rhombohedral NdSc3Zr4O14 (R-3m) by G₀W₀@r2SCAN (remark: 4f levels left out) => smallest direct energy gap from single-shot GW with r²SCAN orbitals and eigenvalues 4.23 eV, r2SCAN-based G0W0 direct–fundamental gap difference 0.03 eV
monoclinic SiSeS (P2_1/c) by G0W0 with spin-orbit coupling => theoretical energy gap 4.5 eV
hexagonal ScZr (P-6m2) by PBEsol => G 40 GPa, Young's modulus E 103 GPa
monoclinic TiTe3 (P2_1/m) by optB86b-vdW => net magnetic moment μ 0.0 μB per atom
orthorhombic TaPt3 (Pmmn) by r²SCAN => G 97 GPa, Young's modulus E 260 GPa
monoclinic Sr3Al2O6 (P2_1) by r2SCAN+rVV10 => volume 17 A^3/atom
hexagonal Ac4Pt3Te (P6_3/mmc) by r²SCAN => formation energy per atom -1.4 eV atom⁻¹
Sc3Pd4In (Im-3m) by r²SCAN => density ρ 7.93 g/cm3, signed distance to the hull of all other phases (positive above) 60 meV atom⁻¹, cohesive energy per atom 4.70 eV atom⁻¹, density of states at the Fermi energy 0.61 per eV per atom
orthorhombic Y5Ir2Te2 (Cmce) by r²SCAN (remark: the magnetic order is undecided) => maximum on-site magnetic moment 0.07 μ_B, magnetization 0.05 T, absolute spin polarisation at the Fermi level 19 %
langasite-type Sr3Fe3NbSi2O14 by HSE06 (remark: the magnetic order is undecided) => maximum on-site magnetic moment 3.85 μ_B, magnetization 0.19 T, energy gain of the FM state over the most stable alternative spin configuration -19 meV per magnetic atom; vs measured: ordered moment 3.87 μB (for Fe, 1.8 K, neutron powder diffraction)
rhombohedral PbSn(BO3)2 (R-3) by r²SCAN => electron effective mass for density of states calculations 0.54 m₀, density of states effective mass of holes mdh 8.99 m₀, minimum energy separation to the next conduction band for states near the CBM 1.59 eV, lightest principal electron mass 0.47 m₀, m*e along the heaviest axis 0.81 m₀, abs(Ec↑ − Ec↓) 0.00 eV
triclinic Sc16In15GaS48 (P1) by HSE06+D3 => net magnetic moment μ 0.0 μB per atom
monoclinic PSe (P2_1/c), temperature: 300, carriers: electrons, doping: 19 by phonons at Γ and the response to a field (r2SCAN+rVV10) => ε_static as supplied to AMSET 6.9, effective POP energy 28 meV
monoclinic HgH10C6O2 (P2_1/c) by HSE06 => theoretical minimum vertical gap between the valence and conduction bands 4.32 eV, theoretical Eg^SOC 4.31 eV
triclinic Ba8SnGe7O24 (P1) by HSE06 => net magnetic moment μ 0.0 μB per atom
alpha-GeTe (R3m), (01-15)-oriented surface by band alignment in G0W0 (on r2SCAN's bands) => G0W0 ionization potential 5.09 eV, EA (G0W0) 4.35 eV, Ev(CdTe) − Ev (G0W0, lowest-energy facet) -1.20 eV, G0W0 barrier min(Φe, Φh) for injection from CdTe -1.20 eV, conduction-band discontinuity ΔEC with respect to CdTe (one-shot GW, lowest-energy surface) 0.14 eV; vs measured: GeTe (R3m): electron affinity 4.2 eV (2e+20 carriers per cm³, from Al-Al2O3-GeTe junction, tunnelling)